Simulation summary

At the MACE-MPA-0 (machine-learned potential) level, AgNi₅ (P4/mmm, #123) shows a volume per atom of 12.1 Å³/atom.
According to HSE06+D3(BJ), Bi2Te3-type In2Te3 (R-3m) (+2.4% uniaxial strain along [0001]) has a volume per atom of 29.3 Å³/atom. As measured, unstrained In2Te3 (F-43m) has a volume of 35.18 Å³/atom (diffraction).
According to GGA-PBEsol, V₂O (P3̄m1, #164) has a volume per atom of 10.2 Å³/atom.
According to r²SCAN, Ga7P2As3Sb2 (R3m) has a volume per atom of 23.7 Å³/atom.
According to r2SCAN-L, Mn₅Sc (F4̄3m, #216) (remark: not the ground state; doubtful) has a volume per atom of 16.6 Å³/atom.
At the r2SCAN+rVV10 level, Hg₂Pb₃Se₅ (R3m, #160) shows a volume per atom of 34.3 Å³/atom.
At the PET-MAD-S 1.6+D3(BJ) (machine-learned potential) level, SbS₂ (C2/m, #12) (biaxial ε∥ = -1%, (001) plane) shows a volume per atom of 22.7 Å³/atom.
According to rSCAN, cubic FeBaO₃ (under 1.5 GPa) has a volume per atom of 12.1 Å³/atom. In experiments on FeBaO3 (R3m) at ambient pressure, the volume is 13.08 Å³/atom (293 K, diffraction).